- rhombohedral HfMoC2 [R-3m, no. 166]: revTPSS density of states within about 0.2 eV of the Fermi level 0.310 states/eV per atom, mean Fermi velocity 5.214 10⁵ m/s
- rock-salt SiC [Fm-3m], +2.4% uniaxial strain along [111]: PET-OMat-S (machine-learned potential) (remark: without LO-TO splitting) top optical phonon 378 cm-1; vs experiment: unstrained SiC (3C (zinc blende), F-43m): highest zone-centre phonon 797.5 cm⁻¹ (292 K, FTIR reflectance)
- GaAlAsSb [R3m], on the lattice of GaAlPSb: GW (G0W0 from PBE) calculated smallest direct gap 1.249 eV
- tetragonal Ga3AsSb2 [I-4m2, no. 119], under biaxial strain of +4.5% in the (001) plane: LDA volume 26.9 Å³/atom
- tetragonal ordered Ba0.5Sr0.5TiO3 [P4/mmm, no. 123], uniaxial strain ε = +2.4% along [100]: r2SCAN volume 12.5 Å³/atom
- rutile WO2 [P42/mnm, no. 136]: r2SCAN lattice constant a 4.981 Å, lattice constant c 2.682 Å, density 10.77 g/cm³, mean distance to the nearest neighbour 1.969 Å; vs experiment: WO2 (MoO2 type, monoclinic, P21/c): density 10.82 g/cm³ (X-ray)
- Co2NBr [P3m1], on the lattice of Co2NCl: PBE (remark: doubtful) calculated band gap 0.00 eV
- WC-type TaN, under biaxial strain of +3% in the (0001) plane: PBE (remark: without LO-TO splitting) top optical phonon 490 cm-1
- CoNi5Al6 [P2/m], -1.6% biaxial strain in the (001) plane: PBE calculated band gap 0.00 eV
- NbW3Se6Te2 [Pm]: optB88-vdW energy of formation -0.49 eV/atom
- trigonal InGaAlAs3 [P3m1, no. 156]: PET-MAD-S 1.6 (machine-learned potential) volume 24.7 Å³/atom
- tetragonal La2NiGeO6 [P4/mmm, no. 123]: LDA density of states within about 0.2 eV of the Fermi level 0.133 states/eV per atom, spin polarisation near the Fermi level -29.28 %
- W2Mo2SeTe7 [Pm], -2% biaxial strain in the (001) plane: PBE+D3(BJ) volume 23.9 Å³/atom
- GeSSe, 2D sheet, +1.6% equibiaxial in-plane strain: r2SCAN (remark: doubtful) ionization energy 6.18 eV
- monoclinic Fe7Pt4Ni3 [Pm, no. 6]: PBEsol density 12.95 g/cm³, mean distance to the nearest neighbour 2.515 Å, lattice constant a 5.805 Å, lattice constant b 3.666 Å, lattice constant c 8.201 Å, β of the conventional cell 98.25 °
- B2 TiAl [Pm-3m]: SevenNet-l3i5 (machine-learned potential) energy relative to the P-6m2 structure -38.40 meV/atom
- tetragonal ordered BaZr0.5Ti0.5O3 [P4/mmm, no. 123]: PBEsol lattice constant a 5.756 Å, lattice constant c 4.103 Å, density 6.227 g/cm³, mean distance to the nearest neighbour 2.178 Å, shortest distance from Ti to its first shell of neighbours 1.975 Å, longest distance from Ti to its first shell of neighbours 2.051 Å
- trigonal HfVSe4 [P-3m1, no. 164]: PBE+D3(BJ) density 7.007 g/cm³, mean distance to the nearest neighbour 2.581 Å, lattice constant a 3.557 Å, lattice constant c 11.79 Å, mean distance from the V site to its 6 nearest neighbours 2.523 Å
- rhombohedral NaTaN2 [R-3m, no. 166]: r2SCAN calculated smallest direct gap 1.265 eV
- orthorhombic PbSi3CGe3 [Pmm2, no. 25], under biaxial strain of -1% in the (100) plane: PBEsol lattice constant a 3.636 Å, lattice constant b 7.905 Å, lattice constant c 5.343 Å, density 5.637 g/cm³, mean distance to the nearest neighbour 2.209 Å, shortest distance from C to its first shell of neighbours 1.930 Å
- bcc In: PW91 density of states within about 0.2 eV of the Fermi level 0.452 states/eV per atom, mean Fermi velocity 15.16 10⁵ m/s
- tetragonal SnVGe2 [P-4m2, no. 115]: LDA (remark: doubtful: it includes the strain energy of another functional's geometry) energy of formation 0.58 eV/atom
- PbZrO3 [Pm-3m], at 5 GPa: WC mean electron mass 0.26 m_e
- monoclinic ordered Cd0.5Zn0.5Br2 [P2/m, no. 10]: rev-vdW-DF2 calculated smallest direct gap 2.811 eV
- monoclinic ordered Hf0.5Zr0.5NbO4 [Pm, no. 6]: MACE-MPA-0 (machine-learned potential) volume 11.4 Å³/atom
- trigonal Ga3Al2InN6 [P31m, no. 157]: LDA hole mass (harmonic mean over directions) 0.513 m_e
- ilmenite CoSnO3 [R-3, no. 148], constrained to the MnSnO3 lattice: TASK largest spin moment on one atom 2.698 μB
- Pb2CGe [R3m]: PET-MAD-S 1.6 (machine-learned potential) shear modulus (Hill average) 23.12 GPa, Young's modulus (Hill average) 60.71 GPa, elastic constant C11 84.16 GPa, elastic constant C12 37.11 GPa, elastic constant C13 37.31 GPa, elastic constant C33 95.54 GPa
- tetragonal MgNiH2 [P4/mmm, no. 123], under biaxial strain of +3% in the (001) plane: PBEsol (remark: doubtful) strain normal to the (001) plane -2.424 %
- AgBiO2 [R-3m]: MACE-MPA-0 (machine-learned potential) energy of formation -0.78 eV/atom
- TiNb4Ru5 [P4/mmm], +5.4% shear strain between [001] and [100]: WC calculated band gap 0.00 eV
- monoclinic Cd6S5Se [Cm, no. 8], under biaxial strain of +1% in the (001) plane: HSE06@PBE calculated smallest direct gap 1.905 eV